Within r²SCAN, hexagonal Mg3BN3 (P6_3/m) (remark: without LO-TO splitting) is found to have a top optical phonon of 1003 cm-1.

Within r²SCAN, monoclinic MgPbSn2Te4 (P2/m) (remark: without LO-TO splitting) is found to have a top optical phonon of 162 cm-1.

Within rVV10, triclinic BiSb3P4S4 (P1) (remark: without LO-TO splitting) is found to have a top optical phonon of 433 cm-1.

tetragonal AgHg2ScSe4 (I-42m) was studied in LDA (remark: without LO-TO splitting), where its top optical phonon equals 282 cm-1.

Within r²SCAN, orthorhombic Pd5Ag3 (Cmmm) (remark: without LO-TO splitting) is found to have a top optical phonon of 201 cm-1.

Within r²SCAN, LiIBr2 (P63/mmc) (+2% uniaxial strain along [1-100], other dimensions held) (remark: without LO-TO splitting) is found to have a top optical phonon of 251 cm-1.

Within GGA-PBEsol, orthorhombic perovskite LaGaO3 (ε_biax = -1.5% in the (001) plane) (remark: without LO-TO splitting) is found to have a top optical phonon of 708 cm-1.

ottemannite Sn2S3 (ε_biax = -0.5% in the (001) plane) was studied in r2SCAN+rVV10 (remark: without LO-TO splitting), where its top optical phonon equals 324 cm-1.

Within HSE06+D3(BJ), triclinic Ga2SnSi3O11 (P1) (remark: without LO-TO splitting) is found to have a top optical phonon of 1118 cm-1.

Within PET-OMat-S (machine-learned potential), CoNiSn2 (P-3m1) (remark: without LO-TO splitting) is found to have a top optical phonon of 222 cm-1.

Within HSE12, hexagonal W2GaC (P6_3/mmc) (at a pressure of 4.5 GPa) (remark: without LO-TO splitting) is found to have a top optical phonon of 684 cm-1.

Within HSE06, Ti2CuGe (P4/mmm) (remark: without LO-TO splitting) is found to have a top optical phonon of 333 cm-1.

tetragonal ZrPtCoZn (I-4m2) was studied in HSE06 (remark: without LO-TO splitting), where its top optical phonon equals 215 cm-1.

Within GGA-PBEsol, orthorhombic Li2SnO3 (Cmmm) (uniaxial [100] strain of +1.2%) (remark: without LO-TO splitting) is found to have a top optical phonon of 612 cm-1.

tetragonal Mn3Co4Ge (I4/mmm) was studied in PET-OMat-S (machine-learned potential) (remark: without LO-TO splitting), where its top optical phonon equals 293 cm-1.

MgZnHg4Se4Te2 (Cm) was studied in GGA-PBEsol (remark: without LO-TO splitting), where its top optical phonon equals 258 cm-1.

rhombohedral Cs3WO3F3 (R3) was studied in r²SCAN (remark: without LO-TO splitting), where its top optical phonon equals 914 cm-1.

trigonal Ga2AlP2As (P-3m1) was studied in MACE-MPA-0 (machine-learned potential) (remark: without LO-TO splitting), where its top optical phonon equals 233 cm-1.

cubic Ba3MgO (Pm-3m) (ε_biax = +1% in the (001) plane) was studied in GGA-PBEsol (remark: without LO-TO splitting), where its top optical phonon equals 142 cm-1.

Within PET-MAD-S 1.6 (machine-learned potential), tetragonal YScCu2 (P4/mmm) (remark: without LO-TO splitting) is found to have a top optical phonon of 218 cm-1.

Within GGA-PBEsol, triclinic CuSnF6 (P-1) (uniaxial [010] strain of -1.5%) (remark: without LO-TO splitting) is found to have a top optical phonon of 581 cm-1.

cubic Ca6HfO8 (Fm-3m) was studied in r²SCAN (remark: without LO-TO splitting), where its top optical phonon equals 618 cm-1.

monoclinic Zn2GaAl (C2/m) was studied in HSE03 (remark: without LO-TO splitting), where its top optical phonon equals 247 cm-1.

Within r2SCAN+D3(BJ), trigonal HfZrSnS6 (P312) (in the HfZrSnSe6 lattice) (remark: without LO-TO splitting) is found to have a top optical phonon of 307 cm-1.

Within PET-MAD-S 1.6 (machine-learned potential), rhombohedral CaSiF6 (R-3) (remark: without LO-TO splitting) is found to have a top optical phonon of 706 cm-1.

GaN (ε_biax = +2% in the (11-20) plane) was studied in GGA-PBEsol (remark: without LO-TO splitting), where its top optical phonon equals 647 cm-1. In the lab, unstrained GaN (P63mc) shows a highest zone-centre phonon of 692 cm⁻¹ (300 K, inelastic x-ray scattering).

Within MACE-MPA-0 (machine-learned potential), orthorhombic Ca2PtO4 (Pbam) (remark: without LO-TO splitting) is found to have a top optical phonon of 524 cm-1.

orthorhombic Zr2PtIrSi2 (Pmn2_1) was studied in GGA-PBEsol (remark: without LO-TO splitting), where its top optical phonon equals 394 cm-1.

Within HSE06, rhombohedral Al5N2P3 (R3m) (remark: without LO-TO splitting) is found to have a top optical phonon of 760 cm-1.

Zn2SnSiAs4 (I-42m) (at 1 GPa) was studied in GGA-PBEsol (remark: without LO-TO splitting), where its top optical phonon equals 409 cm-1.

rhombohedral SrAg6F8 (R-3) ([1-100] axis strained by +3%, remaining dimensions unchanged) was studied in r²SCAN (remark: without LO-TO splitting), where its top optical phonon equals 347 cm-1.

Within r²SCAN, Y2Ag3 (I4/mmm) (on the lattice of Sc2Ag3) (remark: without LO-TO splitting) is found to have a top optical phonon of 201 cm-1.